When the (110) surface of HgTe (F-43m) (6.9 Å film) is calculated with DFT (r2SCAN), the ionization potential (IP) is 5.09 eV. As measured, HgTe (F-43m) has an ionisation energy of 5.5 eV (photoelectric threshold).
When a free-standing 2D crystal of platinum(IV) sulfide (PtS2) is calculated with DFT-PBE, the ionization potential (IP) is 6.38 eV.
We ran DFT (r2SCAN) on the (100) surface of ZrTiO4 (I-4m2) (7.7 Å film) and found that its ionization potential (IP) is 7.02 eV.
When a Cd2HgS2Te(11-20) slab (P3m1, no. 156) (8.6 Å film) is calculated with DFT-PBEsol, the ionization potential (IP) is 5.45 eV.
When the (110) surface of rock-salt LiCl (Fm-3m) (7.2 Å film) is calculated with PBE+D3(BJ), the ionization potential (IP) is 6.79 eV.
We ran HSEsol on a β-tin(IV) nitride(0001) slab (P6_3/m, no. 176) (8.6 Å film) and found that its ionization potential (IP) is 6.49 eV. As measured, Sn3N4 (Fd-3m) has an ionisation energy of 5.9 eV (film).
We ran DFT (LDA) on a (10-10)-oriented film of aluminum arsenide (AlAs) (about 14 Å thick, with P for the outermost As) and found that its ionization potential (IP) is 5.56 eV.
When a theta-aluminium oxide(001) slab (10.9 Å film) is calculated with DFT-PBEsol, the ionization potential (IP) is 6.65 eV.
When the (001) facet of lithium metaaluminate (LiAlO2) (P4_12_12, no. 92) (9.4 Å film) is calculated with rSCAN, the ionization potential (IP) is 6.68 eV.
When the (110) surface of RbAuO (I4/mmm) (14.0 Å film) is calculated with HSE06@PBE, the ionization potential (IP) is 4.38 eV.
We ran rev-vdW-DF2 on a sheet of orthorhombic GeS (Pnma) (3 layers) and found that its ionization potential (IP) is 5.09 eV. In the lab, GeS (orthorhombic (GeS-type, Pnma)) shows an ionisation energy of 5.7 eV (photoemission).
When As_Te (next to 3 Sb) in a sheet of BiSSbTe2 (7.14% As) is calculated with hybrid DFT (HSE06) (remark: doubtful: the k-mesh, or the interpolation on it, may be too coarse), the ionization potential (IP) is 5.42 eV.